Computed values

Crystal  Symmetry  Case  Functional  Remark  Calculated minimum direct energy gap [eV]  lab value
Zr2LaNaO6  #44  +1.2% isotropic strain within the (001) plane  PBE  -  3.823  -
SnBi2Sb2Te7  P3m1  +2.4% biaxial strain in the (0001) plane  optB88-vdW  doubtful: the gap is so narrow that the bands may be crossed or inverted  0.098  -
CuPt-ordered In0.5Ga0.5As  -  -1% isotropic strain within the (0001) plane  r2SCAN+rVV10  doubtful: the gap is so narrow that the bands may be crossed or inverted  0.121  unstrained In0.5Ga0.5As (alloy, F-43m): band gap 0.75 eV
B1 indium(III) nitride  -  using the ZrN cell parameters  PBEsol+SOC  -  1.244  unstrained InN (P63mc): band gap 0.7 eV (300 K, direct)
Al2InSc2N5  #71  4.5 GPa  PBEsol  -  1.501  -
wurtzite AlP  P63mc  +3% uniaxial strain along [1-100]  HSE06@PBE  -  2.797  unstrained AlP (F-43m): smallest direct gap 3.55 eV (300 K)
titanium orthosilicate  #5  biaxially strained by +2% in the (001) plane, cell otherwise fixed  MS2  -  4.072  -
sodium orthostannate  #2  -  PBE  -  2.129  -
wurtzite gallium(III) arsenide  -  -  GW (G0W0@PBE)  -  0.841  GaAs (sphalerite, F-43m): band gap 1.42 eV (298 K)
Ge3TiO8  #10  using the Ge3HfO8 cell parameters  GW (G0W0@PBE)  -  2.747  -
Ga2PbO4  #9  -  LDA  -  3.418  -
SnLi2Cl6  #225  -  HSE06@PBE  -  3.543  -
ordered Zr0.5Ti0.5O2  #119  biaxially strained by +1.6% in the (001) plane, cell otherwise fixed  HSE06  -  3.767  unstrained Zr0.5Ti0.5O2 (alloy, Pbcn): band gap 3.65 eV (diffuse reflectance at room temperature)
HfGeZrTiO8  I-4  +1.6% biaxial strain in the (001) plane  r2SCAN  -  3.712  -
cadmium selenate  #63  uniaxially strained by +2.25% along [100]  HSE06@PBE  -  3.818  -
Ti2HfPb3O9  #65  -  HSE06  -  3.350  -
cesium peroxide  #71  +3% [001] uniaxial strain, lateral dimensions fixed  GLLB-SC  -  4.832  -
HgCd2SeTe2  #156  -  HSEsol  -  0.582  -
Ba3ZrHf2O9  P4/mmm  -  vdW-DF2  -  3.587  -
LaAlO3  P3m1  -  HSEsol  -  3.922  LaAlO3 (perovskite, R-3c): band gap 5.6 eV
indium(III) phosphate  #152  under +4.5% shear between [1-100] and [11-20]  HSE06@PBE  -  5.091  -
ordered Ge0.5Si0.5O2  #5  using the SnSiO4 cell parameters  HSE06@PBE  -  6.007  -
BiLiO2  #99  -  HSE06@PBE  doubtful: the step to a band edge, which was taken from another method's bands, may not hold here  2.022  -
ordered MoSe1.75Te0.25  #6  +1.5% isotropic strain within the (001) plane  HSEsol  -  1.483  -